DFT results

At the DFT (LDA) level, a free-standing 2D crystal of TiSnS2Se2 [Cm, #8] (number of layers: 3) (remark: doubtful) shows a work function φ of 6.11 eV.
At the DFT-PBEsol level, a (100)-oriented film of RuCo2 (thickness ≈ 9 Å, indexed as {10-12} in the underlying hexagonal cell) shows a work function φ of 4.62 eV.
According to DFT-PBE, the (100) surface plane of Pd2GeSi [P21, #4] (slab thickness = 4.9 Å) has a work function φ of 4.53 eV.
According to DFT-PBEsol, the (10-10) surface of LiAg [R-3m] (5.1 Å film) has a work function φ of 3.65 eV.
At the DFT-PBEsol level, the (100) surface plane of W2MoSi6 [C2/m, #12] (slab thickness = 3.9 Å) shows a work function φ of 4.76 eV.
According to DFT-PBEsol, the (110) surface of ThS [Fm-3m] (4.0 Å film) has a work function φ of 3.10 eV. When ThS (Fm-3m) is measured, the work function is 3.4 eV (Richardson constant 100 A/cm2K2).
According to revPBE, a (001) film of MgHg2 (about 14 Å thick (on the ordered crystal's own axes), with Pb for the outermost Hg) has a work function φ of 3.49 eV.
According to optB88-vdW, the (001) surface plane of CaAgZn [C2/m, #12] (slab thickness = 21.1 Å) has a work function φ of 2.31 eV.
At the DFT-PBE level, a (100)-oriented film of WRuO4 (t_film ≈ 10 Å, surface ∥ parent {110}_tet) shows a work function φ of 5.55 eV.
At the optB86b-vdW level, the (001) surface plane of MoSi [P213, #198] (slab thickness = 4.8 Å) shows a work function φ of 4.77 eV.
According to DFT-r2SCAN, the (0001) surface of TaGeSi [P3212] (11.1 Å film) has a work function φ of 4.27 eV.
At the AM05 level, the (001) surface plane of WMo [P21/m, #11] (slab thickness = 10.4 Å) shows a work function φ of 3.65 eV.
At the DFT-r2SCAN level, the (001) surface plane of rock-salt niobium(IV) carbide [Fm-3m, #225] (slab thickness = 8.9 Å) shows a work function φ of 3.55 eV. In experiments on NbC (Fm-3m), the work function is 4.02 eV (298 K).
According to DFT-PBEsol, the (010) surface plane of TiHf2NbC4 [C2/m, #12] (slab thickness = 4.8 Å) has a work function φ of 3.83 eV.
According to DFT-PBEsol, the (110) surface plane of niobium diarsenide (NbAs2) [I4/mmm, #139] (slab thickness = 7.2 Å) has a work function φ of 4.49 eV.
At the DFT-r2SCAN level, the (010) surface plane of nickel trialuminide (NiAl3) [P21/m, #11] (slab thickness = 7.2 Å) shows a work function φ of 4.32 eV.
At the DFT (LDA) level, the (100) surface plane of aluminium antimonide (AlSb) [I-4m2, #119] (slab thickness = 8.2 Å) shows a work function φ of 4.61 eV. As measured, AlSb (zincblende, F-43m) has a work function of 4.86 eV.
At the DFT-PBE level, a (010)-oriented film of TaWSi4 (~8 Å thick ({001} of the parent tetragonal lattice), outermost Si replaced by Ge) shows a work function φ of 4.17 eV.
At the DFT (LDA) level, the (10-10) surface plane of gallium(II) selenide (GaSe) [P63/mmc, #194] (slab thickness = 9.8 Å) shows a work function φ of 5.11 eV. Experiment gives GaSe (P-6m2) a work function of 5.2 eV (ultraviolet photoemission in ultrahigh vacuum).
At the DFT-PBEsol level, the (10-10) surface plane of LiCu2Cd [P63/mmc, #194] (slab thickness = 7.3 Å) shows a work function φ of 4.33 eV.
At the BLYP level, the (10-11) surface of rhombohedral Bi [R-3m] (11.3 Å film) shows a work function φ of 4.10 eV. In experiments on Bi (rhombohedral, R-3m), the work function is 4.34 eV.
At the DFT (LDA) level, a (111)-oriented film of scandium (Sc) (thickness ~8 Å, Zr replacing the outermost Sc atoms) shows a work function φ of 4.60 eV.
At the DFT-r2SCAN level, the (100) surface of ZrCuSiP [P4/nmm] (5.3 Å film) shows a work function φ of 4.69 eV.
According to DFT-HSE06, neutral Sb(Te) (next to 2 Bi and 1 Sb) in a sheet of BiSbSTe2 (simulation box of 20 atoms) (remark: doubtful) has a work function φ of 5.35 eV.